PbBrF in C2/m
functional: r²SCAN
density: 6.47 g/cm³
energy above competing phases: 47 meV/atom
cohesive energy: 3.49 eV/atom

K6TiTe4 in No. 186
functional: r²SCAN
calculated band gap: 0.7 eV

NaNbN2 in No. 141
functional: r²SCAN
volume: 11 Å³/atom

Ag2Ba2Se3 in R-3m
functional: PBE
density: 5.85 g/cm³
cohesive energy: 3.55 eV/atom

stannite-type copper zinc germanium selenide
functional: HSEsol
calculated band gap: 0.9 eV
measured: Cu2ZnGeSe4 (I-4): band gap 1.38 eV (powder, diffuse reflectance)

ordered K0.5Li0.5F in No. 122
functional: HSE06
magnetic moment: 0.0 μB/atom

AsClF6 in P1
functional: rev-vdW-DF2
volume: 17 Å³/atom

CdFeOCl3 in No. 10, transition: Néel
functional: r2SCAN+U fit to orders, Monte Carlo
Néel temperature by the fit to orders: 349 K

GdMnGe in Pnma
functional: r²SCAN
calculated band gap: 0.0 eV

manganese thiochromite (MnCr2S4) in No. 12
functional: r²SCAN
volume: 17 Å³/atom
measured: MnCr2S4 (Fd-3m): volume 18.45 Å³/atom (diffraction)

RbFeIO6 in No. 149
functional: r²SCAN
remark: the magnetic order is undecided
magnetic moment: 0.2 μB/atom

La4N2S3 in Pnnm
functional: HSE06
formation energy: -2.1 eV/atom

CoPtO4 in P21/c
functional: r²SCAN
shear modulus: 158 GPa
Young's modulus: 402 GPa

La2GeBr2 in No. 164
functional: r2SCAN+rVV10
calculated band gap of a free layer: 0.65 eV

BaCuP in No. 194
functional: r2SCAN+rVV10
formation energy: -0.9 eV/atom

K3Sc3Zr2O10 in Cm
functional: r2SCAN+rVV10
magnetic moment: 0.0 μB/atom

CsNdMgTe3 in No. 63
functional: PBE
volume: 41 Å³/atom

KLiSiF6 in P63mc
functional: r2SCAN0
calculated band gap: 11.6 eV

BaCd(SO4)2 in No. 12
functional: HSE06
calculated band gap: 6.4 eV

cesium hexafluoroantimonate (CsSbF6) in No. 216
functional: PBE0
formation energy: -2.7 eV/atom

AgHF3 in Pnma, double counting: following, kelvin: 600
functional: PBEsol+DMFT at 600 K, paramagnetic
paramagnet's gap by DMFT: 4.0 eV
paramagnet's largest lasting local moment along one axis by DMFT: 0.9 μB
largest instantaneous local moment along one axis by DMFT: 0.95 μB

K10Pd5Cl24 in No. 123
functional: HSEsol
formation energy: -1.4 eV/atom

TlCdI3 in Pnma
functional: r²SCAN
density: 6.15 g/cm³
energy above competing phases: 4 meV/atom
cohesive energy: 2.12 eV/atom

AgCa2LaSe4 in No. 139
functional: r²SCAN
formation energy: -1.9 eV/atom